Simulation summary

Crystal	Symmetry	System	Functional	Remark	Result	experiment
GaAlO3	R32	-	r²SCAN	-	formation energy per atom -2.68 eV/atom	-
K4BrCl3	Im-3m, No. 229	-	GGA-PBE	-	cell volume per atom 29.4 Å³ per atom	-
InGaPAs	Pmm2	-	GGA-PBEsol	-	G_Hill 36.45 GPa; Young's modulus E in the Hill approximation 92.74 GPa; VRH Poisson's ratio 0.272; aggregate compressional wave velocity V_P 4.809 km/s; polycrystalline shear wave velocity 2.690 km/s; Debye temperature Θ_D from the average sound velocity 309.3 K	-
ScNbO4	I-4m2	-	GGA-PBEsol	doubtful	electron effective mass 0.46 m0	-
alpha-quartz GeO2	P3221	(0001) surface, 5.8 Å film	rev-vdW-DF2	-	surface energy γ 1.73 J/m²	-
HfZrO4 (001)	P2_1, No. 4	slab thickness = 5.3 Å	GGA-PBE	-	calculated band gap 2.90 eV	-
LaScYSbO6	R3	-	GGA-PBE	-	calculated band gap 2.97 eV	-
Li2CN2	I4/mmm, No. 139	-	GGA-PBEsol	-	cell volume per atom 11.6 Å³ per atom	volume = 11.78 Å³/atom (diffraction)